At the DFT (PBEsol) level, a neutral In vacancy defect in ordered In0.5Al0.5N (space group Cm, no. 8) (+1% biaxial strain in the (10-10) plane of the ordered structure, 32-atom supercell) shows a cell spin magnetic moment of 3 μB and a maximum site-projected spin moment of 0.458 μB. According to DFT (r2SCAN), MgReN2 (space group P6_3/mmc, no. 194) has a cell parameter a of 2.899 angstrom, a length of lattice vector c of 10.73 angstrom, a calculated density of 10.14 g/cm3, a ⟨dNN⟩ of 2.140 angstrom and a separation of the closest pair of atoms of 2.136 angstrom. At the DFT (PBE) level, Pb4SnS4Se (space group I4mm, no. 107) shows a CBM effective mass of 0.28 m_0. According to DFT (PBE), a film with its surfaces parallel to the (0001) planes of Co (around 14 Å in thickness) has a magnetization M of 1.60 μ_B/atom. At the HSE06@PBE level, AlTaO4 (space group I-4m2) shows a calculated lowest direct bandgap of 4.431 eV. According to DFT (r2SCAN), a C dopant on a N site (site 2 of 3) in B6N5P (space group R3, no. 146) (1-in-20 replacement) has a cell parameter a of 4.630 angstrom, a length of lattice vector c of 13.34 angstrom, a ⟨dNN⟩ (dopant site, 4-fold coordination) of 1.619 angstrom and a relative change in volume per atom of 0.326 %. According to DFT (LDA), a neutral Ta vacancy defect in TaMoS2Se2 (space group P3m1, no. 156) (24 atoms per supercell, pure elements as reference) (remark: doubtful: it includes the strain energy of another functional's geometry) has an E_f of 4.37 eV. At the PBE+D3(BJ) level, the (100) face of ordered Mg0.5Zn0.5O (space group Pmn2_1, no. 31) (8.3 Å thin film) (remark: doubtful: it includes the strain energy of another functional's geometry) shows a surface energy σ of 1.56 J/m^2. According to DFT (PBE), a neutral W vacancy defect (site 1 of 2) in Nb3W2C2N3 (space group P3m1, no. 156) (cell size N_atoms = 40) has a mean outward relaxation of the nearest neighbours around the defect of 0.112 angstrom and a maximum host-atom displacement of 0.171 angstrom. According to DFT (PBEsol), the (100) surface of SnGeO4 (space group Pmn21) (9.2 Å film) has a ⟨dNN⟩ of 1.893 angstrom, a slab thickness between the outermost nuclei of 8.276 angstrom and a separation of the closest pair of atoms of 1.771 angstrom. According to DFT (PBE), CSi2N4 (space group P2_1/m, no. 11) (remark: doubtful: it includes the strain energy of another functional's geometry) has a formation energy of -0.40 eV atom⁻¹. According to DFT (PBE), a freestanding sheet of Hf3ZrS4Se4 (space group Pm, no. 6) (2 ML) has a direction-averaged hole mass mh (harmonic mean) of 0.209 m_0. According to PBE+D3(BJ), Al2TeSe (space group P-6m2) has a volume of 27.4 A^3/atom. As measured, the (111) surface of Nb (Im-3m) has a work function of 4.36 eV (bcc, single crystal, (111) face). According to DFT (LDA), the (111) face of Nb (7.5 Å thin film) has a work function of 3.99 eV. At the HSE06@PBE level, the (10-10) face of HfSiC2 (space group P6_3mc, no. 186) (8.8 Å thin film) shows a calculated lowest direct bandgap of 1.492 eV. According to DFT (PBEsol), the (100) face of Au3In (space group Pmmn, no. 59) (4.7 Å thin film) has a work function of 4.75 eV. At the DFT (r2SCAN) level, a film with its surfaces parallel to the (010) planes of TaTiSi2 (roughly 10 angstroms thick, using the ordered phase's crystallographic axes, outermost tantalum atoms replaced by vanadium) shows a work function of 4.21 eV. According to HSEsol, Sc2AlInN4 (space group Pmm2, no. 25) has a calculated energy gap of 2.35 eV. Measurements on MoTe2 (P21/m) find a formation enthalpy of -84 kJ/mol (powder, 298.15 K, quoted from O'Hare and Hope). According to DFT (r2SCAN), 2H-MoTe2 (space group P63/mmc) (remark: doubtful: it includes the strain energy of another functional's geometry) has a formation energy of -0.30 eV atom⁻¹. At the PW91 level, the (110) surface of Hf2ZrTi2N5 (space group I4/mmm) (8.8 Å film) shows a density of states within about 0.2 eV of the Fermi energy of 0.441 states/eV per atom. At the PET-MAD-S 1.6 (machine-learned potential) level, neutral antisite Al on the As sublattice (site 6 of 8) in ordered Ga0.75Al0.25As (space group Pm, no. 6) (32 atoms per supercell, pure elements as reference) shows an E_f of 3.38 eV. According to DFT (PBE), neutral antisite W on the S sublattice in a sheet of WSSe (36 atoms per supercell, pure elements as reference) (remark: doubtful: it includes the strain energy of another functional's geometry) has an E_f of 6.70 eV. At the DFT (LDA) level, the (010) face of Sn4GeS3Te2 (space group R3m, no. 160) (6.2 Å thin film) (remark: doubtful: it includes the strain energy of another functional's geometry) shows a surface energy σ of 0.47 J/m^2. At the DFT (LDA) level, ZrSn3Si4S2O14 (space group Pm, no. 6) shows a direction-averaged hole mass mh (harmonic mean) of 1.071 m_0 and an E_mix (ref. Zr2Si2SO7 and Sn2Si2SO7, both Cm) of -16.16 meV per atom.